PtCu3 (space group P63/mmc); PET-OMAD-S (machine-learned potential); volume per atom 12.3 Å³ per atom
MgCdHg3S5 (space group R3m), -4.5% biaxial strain in the (10-10) plane; PBEsol+D3(BJ); volume per atom 23.3 Å³ per atom
MgZn4Se3Te2 (space group R3m), +2% biaxial strain in the (0001) plane; PET-OMat-S (machine-learned potential); volume per atom 27.6 Å³ per atom
Hf2SnSe6 (space group P-3m1), +0.5% biaxial strain in the (0001) plane; r2SCAN+D3(BJ); volume per atom 25.8 Å³ per atom
InGaN2 (space group R3m); HSE; volume per atom 13.4 Å³ per atom
V2Ir3Ga (space group P4/mmm); vdW-DF2; volume per atom 15.1 Å³ per atom
NaBaBi (space group P4/nmm); PET-OMat-S (machine-learned potential); volume per atom 38.2 Å³ per atom; vs measured: NaBaBi (P-62m): volume = 36.16 Å³/atom (diffraction)
KScSTe (space group R3m); TM; volume per atom 26.8 Å³ per atom